Calculated properties

compound; symmetry; system; method; remark; result; experiment
ordered GaP0.2Sb0.8; I-4; external pressure of 3 GPa; r2SCAN; -; "C33 110.3 GPa; C44 51.21 GPa; ν (Hill average) 0.265; polycrystalline longitudinal sound velocity 4.729 km/s; polycrystalline shear wave velocity 2.676 km/s; Debye temperature from elastic wave velocities 300.4 K"; -
delafossite copper indium oxide; -; -1.5% uniaxial deformation along [1-100], cell otherwise fixed; PBEsol; without LO-TO splitting; ω_max(Γ) 667 1/cm; unstrained CuInO2 (3-layer polytype, R-3m): highest zone-centre phonon = 678 cm⁻¹ (powder, Raman)
ordered ScAgCuIn0.5Ga0.5; P-4m2; -; LDA; -; ΔE_f -0.35 eV per atom; -
Ca8BiAsTe4Br2; C222; -; HSE06; -; theoretical band gap E_g 1.45 eV; -
Mg3MnO4; Pmmm; -; HSE06; -; ΔE_f -2.55 eV per atom; -
MnCoGe; I4mm; -; PBEsol; -; "unit-cell edge length a 2.807 Å; length of lattice vector c 8.839 Å; mass density 8.893 g cm⁻³; nearest-neighbor distance averaged over all atoms 2.436 Å"; -
Ca3Ga2O6; R-3c; -; r2SCAN; -; mean atomic volume 13.7 Å³ per atom; -
body-centered cubic tin; -; external pressure of 3 GPa; HSE06; -; theoretical band gap E_g 0.00 eV; Sn (α) at ambient pressure: band gap = 0.0 eV (300 K, direct)
Co4NiCu3; R-3m; external pressure of 7.5 GPa; PET-OMat-S (machine-learned potential); -; mean atomic volume 10.8 Å³ per atom; -
yttrium oxide; R-3c; -; SevenNet-0 (machine-learned potential); -; total-energy difference E − E_Ia-3 49.71 meV/atom; -
LaZnSn2; P21/m; fixed LaZnGe2 cell; optB88-vdW; -; average DOS within approximately ±0.2 eV of the Fermi level 0.391 states/eV per atom; -
La4Ti3O12; R-3; +1.6% equibiaxial strain in (0001); r2SCAN; -; "unit-cell edge length a 5.654 Å; length of lattice vector c 25.88 Å; mass density 6.195 g cm⁻³; nearest-neighbor distance averaged over all atoms 2.036 Å; shortest Ti–X distance (X in the first shell) 1.879 Å; longest Ti bond length in the first coordination shell 2.123 Å"; unstrained La4Ti3O12 (12R, R-3): a = 5.551, c = 26.178 Å
C20H8O2; P21/c; -; HSE06+D3; -; avg. NN distance at the O site (2 neighbors) 1.421 Å; -
Sc4InY2N7; R-3m; external pressure of 4.5 GPa; r2SCAN; -; "unit-cell edge length a 3.268 Å; length of lattice vector c 55.69 Å; mass density 5.518 g cm⁻³; nearest-neighbor distance averaged over all atoms 2.293 Å"; -
BaBiF6; R-3m; at 8 GPa; PBEsol; -; mean atomic volume 14.4 Å³ per atom; -
LiSrHfNbO6; F-43m; -; HSE06; -; theoretical lowest direct band-gap energy E_dir 4.020 eV; -
Na2AgAuS2; P-6m2; -; r2SCAN; -; "mass density 5.583 g cm⁻³; nearest-neighbor distance averaged over all atoms 2.690 Å; unit-cell edge length a 4.272 Å; length of lattice vector c 7.808 Å; avg. NN distance at the S site (3 neighbors) 2.466 Å"; -
hexagonal hafnium diboride; -; +2% uniaxial deformation along [0001]; AM05; without LO-TO splitting; ω_max(Γ) 854 1/cm; -
ordered CGe0.5Si0.5; R3m; external pressure of 8 GPa; r2SCAN+rVV10; -; mean atomic volume 11.2 Å³ per atom; -
V2Pd3; I4/mmm; +1.5% uniaxial deformation along [110]; OFR2; -; theoretical band gap E_g 0.00 eV; -
ordered WPtS1.5Se2.5; Pm; -; r2SCAN+rVV10; -; "optical reflectance for 589 nm light 41.78 %; refractive index n (λ = 589 nm) 3.970; optical constant k at λ = 589 nm 1.604; refractive index n (λ = 193 nm) 2.061; optical constant k at λ = 193 nm 1.855"; -
silicon tetrabromide; I-43m; external pressure of 2 GPa; TASK; -; electron effective mass 1.49 m_0; -
PdIn2F5; P4/mmm; -; PBEsol; -; mean atomic volume 18.4 Å³ per atom; -
PdAg; Pmmn; -; r2SCAN; -; mean atomic volume 16.0 Å³ per atom; -